crystal, symmetry, system, method, calculated maximum bandgap in the neighbourhood of the Fermi energy [eV], calculated energy gap between occupied and unoccupied states [eV], measured
sillimanite (Al2SiO5), Pnma, "Zn substituting for Al (6-fold site), 1 in 8", PBEsol, 4.713, 0.000, "undoped Al2SiO5 (Pnma): band gap 9.1 eV (single crystal, XPS valence edge plus core-level electron energy loss onset)"